First-principles data

Ca2Sb (I4/mmm) by r2SCAN -> incompressibility 38 GPa
YInO3 (R32) by MACE-MPA-0 (machine-learned potential) -> incompressibility 144 GPa
Co (Fm-3m) by EAM (force field) -> incompressibility 175 GPa [experiment: bulk modulus = 182 GPa (300 K)]
CoNiGeSi (P21/m) by PET-OMat-S (machine-learned potential) -> incompressibility 155 GPa